Calculated properties

| Crystal | Symmetry | Case | Functional | Remark | Result | lab value |
|---|---|---|---|---|---|---|
| GdAl | - | (110)-oriented slab, approximately 8 Å thick, with In on the outermost Al sites | r2SCAN | - | work function 3.81 eV | - |
| ZrZn3 | Pm-3m | neutral Zn vacancy, 32-atom cell | HSE06 | - | density of states within about 0.4 eV of the Fermi level 0.472 states/eV per atom | - |
| Mg2Zn2S3Se | R3m | Cu substituting for Zn (next to 4 S), 1 in 8 | r2SCAN | - | lattice constant a 3.948 Å; lattice constant c 38.68 Å; mean distance from the doped site to its 4 nearest neighbours 2.335 Å; change in volume per atom -0.548 % | - |
| Ca4Pt3Ag | R-3m | neutral calcium on the silver site, 32-site supercell, all Δμ = 0 relative to the elemental phases | PET-MAD-S 1.6 (machine-learned potential) | - | formation energy 0.65 eV | - |
| Hf3Zr2S6Te4 | P1 | neutral tellurium on the sulfur site (site 6 of 6), 30 atoms per supercell | r2SCAN+D3(BJ) | - | density of states within about 0.4 eV of the Fermi level 0.189 states/eV per atom | - |
| KNaTeBr6 | P312 | - | EV93 | doubtful | mean electron effective mass 1.59 electron masses | - |
| AgSn | I4/m | (110) surface, 7.5 Å film | r2SCAN | - | mean distance to the nearest neighbour 2.888 Å; distance between the film's outermost nuclei 6.376 Å; shortest distance between two atoms 2.848 Å | - |
| vanadium monoboride (VB) | P2_1/m | - | PBEsol | doubtful: it relaxed to a cell whose proportions differ from the given one's by over 8% | volume 8.9 Å³ per atom | VB (Cmcm): volume = 9.16 Å³/atom (295 K, diffraction) |
| Nb2RhCo | P4/mmm | - | PET-OMat-S (machine-learned potential) | - | volume 15.1 Å³ per atom | - |
| Mg3Rh3Ge | R-3m | - | OFR2 | - | density of states within about 0.4 eV of the Fermi level 0.224 states/eV per atom | - |
| Pt5Zn2Al | Pbam | (100)-oriented surface, 10.8 Å slab | HSE06 | - | theoretical band gap 0.00 eV | - |
| Mo6PtNi | P4/mmm | rhenium replacing molybdenum (next to 8 Mo and 4 Ni), sublattice concentration 1/24 | r2SCAN+SOC | doubtful: it includes the strain energy of another functional's geometry | substitution energy -0.44 eV | - |
| Zr4CrZn3 | P4/mmm | (110)-oriented surface, 4.6 Å slab | PBEsol | - | density of states within about 0.2 eV of the Fermi level 1.160 states/eV per atom; spin polarisation near the Fermi level -8.93 %; largest spin moment on one atom 0.784 μB | - |
| Ca2BiF | P2_1/c | (001)-oriented surface, 10.3 Å slab | HISS | - | theoretical smallest direct gap 2.395 eV | - |
| Y3IrAu2In3 | P-62m | (10-10) surface, 19.8 Å film | LDA (VWN) | - | density of states within about 0.2 eV of the Fermi level 0.769 states/eV per atom | - |
| Sc2TaNbO8 | Immm | - | r2SCAN | - | formation energy -3.40 eV per atom | - |
| Ba3Zn2NiO6 | C2 | - | HSE06 | - | density 5.757 g/cm³; mean distance to the nearest neighbour 2.107 Å; lattice constant a 10.26 Å; lattice constant b 5.814 Å; lattice constant c 6.747 Å; β of the conventional cell 90.90 ° | - |
| L12 TaIr3 | - | (311)-oriented surface, 3.5 Å slab | PBEsol | - | density of states within about 0.2 eV of the Fermi level 1.359 states/eV per atom | - |
| HfTa3C3 | R3m | titanium replacing tantalum (site 3 of 3), sublattice concentration 1/12 | BEEF-vdW | - | density of states within about 0.4 eV of the Fermi level 0.433 states/eV per atom | - |
| RuB2 | Pmmn | - | vdW-DF | - | density of states within about 0.4 eV of the Fermi level 0.252 states/eV per atom | - |
| Mg3MnN3 | Cmcm | oxygen replacing nitrogen (6-fold site), sublattice concentration 1/12 | r2SCAN+rVV10 | - | net spin moment of the cell 1 μB; largest spin moment on one atom 2.521 μB | - |
| Ni5Cu3In4 | P3m1 | - | HSE06 | - | density of states within about 0.4 eV of the Fermi level 0.360 states/eV per atom | - |
| Zr2Ir6B | Fm-3m | (111)-oriented surface, 9.3 Å slab | PBEsol | - | surface energy 2.67 J/m² | - |
| AgIn2Sn2 | I4mm | (100) surface, 13.0 Å film | HISS | doubtful: it includes the strain energy of another functional's geometry | surface energy 0.39 J/m² | - |